## CoSi (P6<sub>3</sub>/mmc)
MACE-MPA-0 (machine-learned potential) results
formation energy per atom: -0.35 eV atom⁻¹
experiment: CoSi (P213): formation enthalpy = -100 kJ/mol, or -0.52 eV/atom (298 K)

## WO2 (Fm-3m), at 6 GPa
MACE-MPA-0 (machine-learned potential) results
frequency of the lowest Γ-point optical mode (negative values denote imaginary frequencies): 299.0 cm-1

## MnVAs<sub>2</sub> (P-3m1)
PET-OMat-S (machine-learned potential) results
volume: 15.9 Å3/atom

## MoAl<sub>3</sub> (P4/mmm)
PBEsol+SOC results
calculated E<sub>g</sub>: 0.00 eV
experiment: MoAl3 (phase not stated): band gap = 0 eV (metallic, no gap)

## AlB<sub>3</sub>Sb<sub>4</sub> (C2/m)
DFT (r2SCAN) results
average DOS within approximately ±0.4 eV of the Fermi level: 0.082 states/eV per atom

## half-Heusler YNiBi
DFT-PBEsol results
density ρ: 9.075 g/cc
mean distance to the closest neighbouring atom: 2.767 Å
lattice parameter a: 6.391 Å
mean Y-site bond distance (CN = 4): 2.767 Å
experiment: a = 6.41 Å (half-Heusler (MgAgAs type), single crystal, X-ray diffraction)

## Hf2CrN3 (C2/c)
DFT-PBEsol results
lattice parameter a: 5.328 Å
b-axis length: 9.323 Å
lattice constant c: 5.391 Å
density ρ: 11.82 g/cc
mean distance to the closest neighbouring atom: 2.160 Å
conventional unit cell angle β: 108.9 degrees

## ordered Ti<sub>0.5</sub>Zr<sub>0.5</sub>O<sub>2</sub> (Pmmn)
DFT (r2SCAN) results
remark: doubtful: it includes the strain energy of another functional's geometry
formation energy per atom: -3.43 eV atom⁻¹
experiment: ZrTiO4 (Pbcn): formation enthalpy = -2024.1 kJ/mol (298 K)

## TiTaW (Imma), uniaxial strain ε = -2.4% along [001]
DFT-PBEsol results
longest Ta–X distance (X = first-shell neighbor): 3.205 Å
avg. transverse strain ε<sub>T</sub>: 0.872 %

## 6H-SiC
DFT-PBEsol results
calculated direct band gap: 3.018 eV
experiment: SiC (3C, F-43m): smallest direct gap = 6.0 eV (298 K)

## Mn<sub>2</sub>ZnS<sub>3</sub> (Immm), uniaxial strain ε = +1.5% along [001]
DFT-PBEsol results
remark: not the ground state
average DOS within approximately ±0.2 eV of the Fermi level: 0.533 states/eV per atom
spin polarization near E<sub>F</sub>: -17.73 %
maximum local spin moment: 3.789 μ_B
strain energy E<sub>s</sub>: 1.129 meV/atom
longitudinal stress in uniaxial tension (+) or compression (−): 1.551 GPa

## TaV2MoCN3 (P3m1), +2.4% biaxial strain in the (0001) plane, other dimensions held
DFT-PBE results
total DOS at the Fermi energy: 0.301 states/eV per atom
average in-plane normal stress (+ tensile, − compressive): 15.42 GPa

## ordered W<sub>0.5</sub>Mo<sub>0.5</sub>Ni (Pmm2), biaxially strained by -0.8% in the (100) plane
DFT-PBEsol results
longest W–X distance (X = first-shell neighbor): 2.705 Å
out-of-plane strain ε<sub>⊥</sub> for the (100) orientation: 0.687 %

## AlSb, biaxially strained by +3% in the (111) plane
DFT-PBE results
directionally averaged hole effective mass (harmonic mean): 0.146 mₑ
strain energy E<sub>s</sub>: 17.66 meV/atom
average in-plane normal stress (+ tensile, − compressive): 2.981 GPa
experiment: unstrained AlSb (F-43m): hole mass = 0.4 m_e

## AlBNP (P-6m2)
PET-MAD-S 1.6+D3(BJ) (machine-learned potential) results
frequency of the lowest Γ-point optical mode (negative values denote imaginary frequencies): 49.25 cm-1

## NbMoO<sub>5</sub> (Amm2), uniaxial strain ε = -1% along [001]
DFT-PBEsol results
volume: 13.3 Å3/atom

## CsCNO (Pnma)
DFT-PBEsol results
formation energy per atom: -1.01 eV atom⁻¹

## InGa<sub>2</sub>PBi<sub>2</sub> (I-4m2), +2% uniaxial deformation along [100], cell otherwise fixed
DFT-PBEsol results
calculated E<sub>g</sub>: 0.00 eV

## orthorhombic MgSiN<sub>2</sub>, (001) in-plane biaxial strain of +1.6%, no out-of-plane cell relaxation
DFT-PBE results
calculated E<sub>g</sub>: 3.68 eV
experiment: unstrained MgSiN2 (wurtzite-type superstructure, orthorhombic, Pna21): band gap = 5.6 eV (powder, X-ray absorption and emission spectroscopy)

## TiAlCu2 (P4mm)
DFT-PBEsol results
remark: without LO-TO splitting
highest phonon wavenumber at q = 0 (without LO–TO splitting): 310 cm-1

## IrAl (Pm-3m), fixed NiAl cell
rev-vdW-DF2 results
calculated E<sub>g</sub>: 0.00 eV

## zinc-blende GaP (F-43m)
PBE+D3 results
remark: doubtful
m<sub>e</sub>*: 0.19 mₑ
experiment: electron mass = 0.25 m_e (n-type, cyclotron mass, B along [100], pulsed-field cyclotron resonance)

## rutile GeO2 (P42/mnm), +2% biaxial strain in the (100) plane
rigid-ion Morse (force field) results
strain energy E<sub>s</sub>: 12.00 meV/atom
average in-plane normal stress (+ tensile, − compressive): 9.987 GPa

## Hf<sub>2</sub>ZrSnSe<sub>8</sub>, two-dimensional (2D) nanosheet, +0.5% equibiaxial in-plane strain
DFT (LDA) results
vacuum work function: 5.88 eV